When TaSbO$_5$ (Cmcm) is calculated with GGA-PBEsol (remark: doubtful: it includes the strain energy of another functional's geometry), the E$_{form}$ is -1.87 eV per atom.
We ran GGA-PBEsol on NbSiC$_2$ (P3m1) and found that its density of states within about 0.2 eV of the Fermi energy is 0.248 states/eV per atom.
We ran GGA-PBEsol on orthorhombic Ag2SO4 (Fddd) (-3% biaxial strain in the (100) plane) and found that its CBM effective mass is 0.48 m₀.
When In3Cu5O4 (C2) (+2.25% biaxial strain in the (100) plane) is calculated with r²SCAN (remark: doubtful: the gap is so narrow that the bands may be crossed or inverted), the calculated direct gap E$_g$,dir is 0.244 eV.
We ran GGA-PBEsol on Sr$_2$NbZrO$_6$ (P4/mmm) (pressurized to 10 GPa) and found that its mean atomic volume is 12.8 Å3/atom.
When InGaAlP$_3$ (Imm2) is calculated with GGA-PBEsol, the calculated direct gap E$_g$,dir is 1.274 eV.
When GaSc$_3$O$_6$ (R3) (-1% equibiaxial strain in (0001)) is calculated with r²SCAN, the lattice parameter along the a axis is 5.210 Å, the lattice parameter c is 14.20 Å, the ρ$_{calc}$ is 4.488 g/cm^3, the mean nearest-neighbour (NN) spacing is 2.006 Å, the smallest first-neighbour distance of gallium is 1.953 Å and the longest center-to-vertex distance in the Ga coordination polyhedron is 2.088 Å.
When Pb$_2$ZrTiO$_6$ (lead zirconate titanate 50/50) (P4mm) (-2% equibiaxial strain in (100)) is calculated with rev-vdW-DF2, the orientationally averaged effective hole mass (harmonic average) is 0.523 m₀, the strain-induced change in total energy is 7.617 meV per atom and the avg. in-plane stress (+ = tension) is -4.571 GPa.
We ran HSE06@PBE on MgZnO2 (P-4m2) (at 12 GPa) and found that its calculated direct gap E$_g$,dir is 4.072 eV. In experiments on MgZnO2 (alloy, P63mc), the band gap is 4.5 eV (film).
We ran SevenNet-0 (machine-learned potential) on ThSn3 (Pm-3m) (on the lattice of ThRh3) and found that its bulk modulus B is 212 GPa.
We ran SevenNet-0 (machine-learned potential) on Sr$_2$CuCoO$_6$ (P4/mmm) (uniaxial strain ε = -2% along [100]) and found that its mean atomic volume is 11.7 Å3/atom.
When defect chalcopyrite HgAl$_2$Te$_4$ (fixed HgGa$_2$Te$_4$ cell) is calculated with HSE06@PBE, the calculated direct gap E$_g$,dir is 1.943 eV.
When MnCo3 (P4/mmm) is calculated with MEAM (force field), the bulk modulus B is 185 GPa.
We ran HSE on CdHgS$_2$ (P$\bar{4}$m2) (-1.5% equibiaxial strain in (001)) and found that its calculated direct gap E$_g$,dir is 0.910 eV.
When Cd$_2$MgF$_6$ (P$\bar{3}$m1) is calculated with LDA (VWN), the CBM effective mass is 0.44 m₀.
When CaPb$_2$Zr$_3$O$_9$ (Amm2) is calculated with MACE-MPA-0 (machine-learned potential) (remark: without LO-TO splitting), the top zone-centre optical mode is 766 cm-1.
When GaAl$_2$As$_2$P (Cm) is calculated with r²SCAN+D3(BJ) (remark: doubtful), the CBM effective mass is 0.33 m₀.
When ZrTiO$_4$ (zirconium titanate) (Pmn2$_1$) is calculated with GGA-PBE, the calculated electronic band gap is 2.14 eV. When ZrTiO4 (alloy, Pbcn) is measured, the band gap is 3.65 eV (diffuse reflectance at room temperature).
We ran r²SCAN on MgZnH$_3$F (Amm2) and found that its orientationally averaged effective hole mass (harmonic average) is 0.655 m₀.
We ran LDA on TiMo2Si6 (C222) (+1.5% shear strain between [010] and [001]) and found that its density of states within about 0.2 eV of the Fermi energy is 0.371 states/eV per atom, its strain-induced change in total energy is 1.422 meV per atom and its shear stress τ is 2.287 GPa.
We ran r²SCAN on Cr$_3$GaO (Pm$\bar{3}$m) and found that its density of states within about 0.2 eV of the Fermi energy is 0.771 states/eV per atom.
We ran GGA-PBE on SrMg (Pm$\bar{3}$m) and found that its density of states within about 0.2 eV of the Fermi energy is 0.904 states/eV per atom and its mean Fermi velocity ⟨v$_F$⟩ is 4.698 10⁵ m/s.
When ZrTiN$_2$ (P$\bar{6}$m2) (-0.75% equibiaxial strain in (0001)) is calculated with GGA-PBEsol (remark: without LO-TO splitting), the top zone-centre optical mode is 683 cm-1.
When BaSrZr$_2$O$_6$ (Fm$\bar{3}$m) (-0.8% equibiaxial strain in (001)) is calculated with PET-OMAD-S+D3(BJ) (machine-learned potential), the strain-induced change in total energy is 2.194 meV per atom and the avg. in-plane stress (+ = tension) is -3.161 GPa.
When ZrTi$_3$Si$_8$ (Amm2) is calculated with optB86b-vdW, the density of states within about 0.4 eV of the Fermi energy is 0.294 states/eV per atom.
We ran GGA-PBE on Pb$_2$AlTaO$_6$ (P4/mmm) (-0.5% equibiaxial strain in (001)) and found that its lattice strain perpendicular to the (001) planes is 0.428 %.
When TaNbAs$_2$ (Imm2) (+1% equibiaxial strain in (001)) is calculated with GGA-PBEsol (remark: without LO-TO splitting), the top zone-centre optical mode is 269 cm-1.
When Ge$_3$Si (P6$_3$mc) ((0001) biaxial strain, ε$_∥$ = -2.4%, ε$_⊥$ = 0) is calculated with HSEsol, the calculated direct gap E$_g$,dir is 1.185 eV.
We ran PET-OMat-S (machine-learned potential) on V$_2$HfTa$_2$C$_5$ (Immm) (-1.6% equibiaxial strain in (010)) and found that its mean atomic volume is 10.4 Å3/atom.
We ran PET-OMat-S (machine-learned potential) on hexagonal MgCuO₂ (P-6m2, No. 187) (biaxially strained by +1% in the (0001) plane) and found that its strain-induced change in total energy is 1.441 meV per atom and its avg. in-plane stress (+ = tension) is 1.952 GPa.
We ran MACE-MPA-0+D3(BJ) (machine-learned potential) on a 2D form of BiSbTe$_3$ (ε$_{biax}$ = +0.5% in plane) (remark: without LO-TO splitting) and found that its top zone-centre optical mode is 181 cm-1.
We ran SevenNet-0 (machine-learned potential) on Co4NiSi10 (R-3m) and found that its lowest q = 0 optical phonon frequency ν$_{opt}$ (minus sign if imaginary) is 35.17 cm-1.